Formula, Symmetry, Case, Functional, Remark, Theoretical minimum direct band gap [eV], experimental value
Zr2Al2O7, C2/m, -, HSE06@PBE, -, 5.538, -
Cd3S2Se, P3m1, "+1.5% biaxial strain in the (0001) plane, other dimensions held", PBE0@PBE, -, 2.154, -
AlB7N8, Imm2, -, vdW-DF2, -, 3.155, -
α-quartz SiO2, -, uniaxial strain ε = +2.4% along [0001], HSE06@PBE, -, 7.897, "unstrained SiO2 (P42/mnm): optical gap = 8.75 eV (single crystal, 290 K, optical absorption threshold)"
Pb8S2Se3Te3, Pmm2, +2% uniaxial strain along [001], HSE06@PBE, -, 1.017, -
InSc6N7, R-3m, uniaxial strain ε = -2% along [11-20], DFT-PBEsol, doubtful: the gap is so narrow that the bands may be crossed or inverted, 0.901, -
Sc2O3, R3m, -, LAK, -, 4.199, "Sc2O3 (bixbyite, Ia-3): band gap = 6.3 eV"
fluorite CdF2, Fm-3m, -, DFT-PBE, -, 3.569, smallest direct gap = 8.4 eV
Sc2Ni2SnTe, R3m, at 6 GPa, DFT-PBE, -, 0.782, -
AlSb, -, -, GW (G0W0@PBE), -, 2.207, "smallest direct gap = 2.22 eV (300 K, optical)"
ordered In0.25Ga0.75P, R3m, -, DFT (LDA), -, 0.676, -
ordered Mg0.25Zn0.75O, P3m1, -, PBEsol+D3, -, 1.311, "Mg0.25Zn0.75O (alloy, wurtzite, P63mc): band gap = 3.8 eV (film, 300 K, optical absorption)"